We ran r²SCAN+SOC on Cl substituting for F in ScF3 (Pm-3m) (1 in 24) and found that its calculated width of the largest electronic gap close to E$_F$ is 5.365 eV and its calculated E$_{LUMO}$ − E$_{HOMO}$ is 5.365 eV.
We ran EV93 on tetragonal zircon VBiO$_4$ (I4$_1$/amd) and found that its calculated width of the largest electronic gap close to E$_F$ is 2.655 eV and its calculated E$_{LUMO}$ − E$_{HOMO}$ is 2.655 eV.
When P substituting for Te (4-fold site) in CsGdZnTe3 (Cmcm) (1 in 18) is calculated with PBE0, the calculated width of the largest electronic gap close to E$_F$ is 1.682 eV, the total magnetization of the cell is 41 μ_B and the maximum local spin moment is 6.878 μ_B. Experimentally, CsGdZnTe3 (Cmcm) has an optical gap of 2.13 eV (at an unstated temperature, by optical absorption, on a single crystal).
When Mo replacing Ta in TaLaBa$_2$O$_6$ (C2/m) (1 in 4) is calculated with HSE06, the calculated width of the largest electronic gap close to E$_F$ is 2.176 eV, the calculated E$_{LUMO}$ − E$_{HOMO}$ is 1.848 eV, the total magnetization of the cell is 1 μ_B and the maximum local spin moment is 0.586 μ_B.
When AlLuB$_2$O$_6$ (R$\bar{3}$) is calculated with PBE0-1/3, the calculated width of the largest electronic gap close to E$_F$ is 9.475 eV and the calculated E$_{LUMO}$ − E$_{HOMO}$ is 9.475 eV.
We ran HSE06 on Sn$_3$Ge$_2$SiN$_8$ (Cm) and found that its calculated width of the largest electronic gap close to E$_F$ is 1.938 eV and its calculated E$_{LUMO}$ − E$_{HOMO}$ is 1.938 eV.
We ran HLE17 on Cd8SSe2Te5 (Pmm2) and found that its calculated width of the largest electronic gap close to E$_F$ is 1.133 eV and its calculated E$_{LUMO}$ − E$_{HOMO}$ is 1.133 eV.
When NiSc$_4$CaO$_8$ (R3m) is calculated with HSE06, the calculated width of the largest electronic gap close to E$_F$ is 4.886 eV, the calculated E$_{LUMO}$ − E$_{HOMO}$ is 4.886 eV and the maximum local spin moment is 1.734 μ_B.
When Si replacing P in Sn$_2$Zn$_2$PAs$_3$ (C2) (1 in 4) is calculated with r2SCAN, the calculated width of the largest electronic gap close to E$_F$ is 0.403 eV and the calculated E$_{LUMO}$ − E$_{HOMO}$ is 0.000 eV.
When N replacing O (2-fold site) in TiBi$_2$SrO$_6$ (R3) (16.7% N) is calculated with r2SCAN, the calculated width of the largest electronic gap close to E$_F$ is 2.109 eV and the calculated E$_{LUMO}$ − E$_{HOMO}$ is 0.000 eV.
When ZnCaBaSe$_3$ (Cmcm) is calculated with HSE06, the calculated width of the largest electronic gap close to E$_F$ is 2.770 eV and the calculated E$_{LUMO}$ − E$_{HOMO}$ is 2.770 eV.
When vanadium replacing Mo in layered hexagonal MoMgN$_2$ (1 in 8) is calculated with MS2 (remark: doubtful), the calculated width of the largest electronic gap close to E$_F$ is 0.521 eV.
When a neutral N vacancy (next to 3 Ge and 1 Hf) in HfGe$_5$N$_8$ (R$\bar{3}$m) (28-atom cell) is calculated with LDA, the calculated width of the largest electronic gap close to E$_F$ is 0.952 eV and the calculated E$_{LUMO}$ − E$_{HOMO}$ is 0.000 eV.
When In replacing Sb (5-fold site) in stibnite Sb$_2$S$_3$ (Pnma) (1 in 16) is calculated with rVV10, the calculated width of the largest electronic gap close to E$_F$ is 1.102 eV and the calculated E$_{LUMO}$ − E$_{HOMO}$ is 1.102 eV. Experimentally, undoped Sb2S3 (orthorhombic layered stibnite, Pnma) has a band gap of 1.73 eV (single crystal, UV-visible absorption).
When Fe replacing Zn in ZnGaInO$_4$ (R3m) (1 in 4) is calculated with mBEEF (remark: doubtful: the moment doesn't fit the electron count, so bands are partly filled on this k-mesh), the calculated width of the largest electronic gap close to E$_F$ is 1.274 eV and the calculated E$_{LUMO}$ − E$_{HOMO}$ is 0.000 eV. In experiments on undoped ZnGaInO4 (R-3m), the band gap is 3.5 eV (single crystal).
When a neutral Br vacancy (site 4 of 7) in Bi$_2$CsBr$_7$ (P$\bar{1}$) (40-atom cell) is calculated with PBEsol, the calculated width of the largest electronic gap close to E$_F$ is 1.327 eV and the calculated E$_{LUMO}$ − E$_{HOMO}$ is 0.330 eV.
When HfSnSe4 (P-3m1) is calculated with rev-vdW-DF2, the calculated width of the largest electronic gap close to E$_F$ is 0.299 eV and the calculated E$_{LUMO}$ − E$_{HOMO}$ is 0.299 eV.
We ran HSE12 on Cd3Ga2HfO8 (Cm) and found that its calculated width of the largest electronic gap close to E$_F$ is 3.184 eV and its calculated E$_{LUMO}$ − E$_{HOMO}$ is 3.184 eV.
When Cs2ZrBr5I (I4mm) is calculated with r2SCAN, the calculated width of the largest electronic gap close to E$_F$ is 2.643 eV and the calculated E$_{LUMO}$ − E$_{HOMO}$ is 2.643 eV.
We ran r2SCAN on the neutral Cd self-interstitial in In$_2$CdGeN$_4$ (I$\bar{4}$2m) (32-atom cell) and found that its calculated width of the largest electronic gap close to E$_F$ is 0.295 eV and its calculated E$_{LUMO}$ − E$_{HOMO}$ is 0.000 eV.
We ran DD-RSH-CAM on Ag substituting for Ca in K2NiF4-type Ca2SiO4 (I4/mmm) (1 in 10) and found that its calculated width of the largest electronic gap close to E$_F$ is 4.836 eV, its total magnetization of the cell is 1 μ_B and its maximum local spin moment is 0.469 μ_B.
We ran HSE06 on Li replacing Mg in Cd$_3$MgSSe$_3$ (Cm) (1 in 4) and found that its calculated width of the largest electronic gap close to E$_F$ is 2.017 eV and its calculated E$_{LUMO}$ − E$_{HOMO}$ is 0.000 eV.
When Ti replacing Sc (site 2 of 2) in ScYO$_3$ (R3) (1 in 8) is calculated with PBEsol, the calculated width of the largest electronic gap close to E$_F$ is 3.548 eV and the calculated E$_{LUMO}$ − E$_{HOMO}$ is 0.350 eV. Experiment gives ScYO3 (phase not stated) a band gap of 5.8 eV (film, co-sputtered on Ge).
When ordered CdS$_{0.8}$Te$_{0.2}$ (I$\bar{4}$m2) is calculated with GAM, the calculated width of the largest electronic gap close to E$_F$ is 0.470 eV and the calculated E$_{LUMO}$ − E$_{HOMO}$ is 0.470 eV. Measurements on CdS0.8Te0.2 (alloy, wurtzite, P63mc) find an optical gap of 2.0 eV (film, direct allowed transition, optical transmission).
When Al$_{12}$Ga$_9$In$_3$Ge$_2$As$_{22}$ (P1) (close pair) is calculated with LDA (remark: doubtful), the calculated width of the largest electronic gap close to E$_F$ is 0.271 eV.
When Rb replacing Na in double perovskite WLaMgNaO$_6$ (C2/m) (1 in 4) is calculated with DD-RSH-CAM, the calculated width of the largest electronic gap close to E$_F$ is 5.956 eV and the calculated E$_{LUMO}$ − E$_{HOMO}$ is 5.956 eV.
We ran HSE06 on Ti-site vanadium in BaTiN2 (P4/nmm, No. 129) (1 in 8) (remark: doubtful) and found that its calculated width of the largest electronic gap close to E$_F$ is 1.286 eV.
When a neutral P-on-As antisite (site 1 of 2) in In8PAs6Sb (Fmm2) (32-atom cell) is calculated with HISS, the calculated width of the largest electronic gap close to E$_F$ is 0.720 eV and the calculated E$_{LUMO}$ − E$_{HOMO}$ is 0.720 eV.
We ran HISS on Hf replacing Ni in Ni$_2$SiO$_4$ spinel (1 in 8) (remark: doubtful) and found that its calculated width of the largest electronic gap close to E$_F$ is 2.075 eV.
We ran HSE06 on calcite-type FeBO$_3$ and found that its calculated width of the largest electronic gap close to E$_F$ is 3.593 eV, its calculated E$_{LUMO}$ − E$_{HOMO}$ is 3.593 eV and its maximum local spin moment is 4.244 μ_B. As measured, FeBO3 (R-3c) has an ordered moment of 4.7 μB (for Fe, at 77 K).
We ran r2SCAN on a neutral Rb vacancy in ordered Rb$_{0.5}$Li$_{0.5}$Cl (Cmcm) (48-atom cell) and found that its calculated width of the largest electronic gap close to E$_F$ is 5.965 eV and its calculated E$_{LUMO}$ − E$_{HOMO}$ is 0.000 eV.
When Si replacing As in ZrSrAs$_2$O$_8$ (C2/m) (1 in 6) is calculated with HSE06, the calculated width of the largest electronic gap close to E$_F$ is 3.362 eV, the calculated E$_{LUMO}$ − E$_{HOMO}$ is 2.385 eV, the total magnetization of the cell is 1 μ_B and the maximum local spin moment is 0.725 μ_B.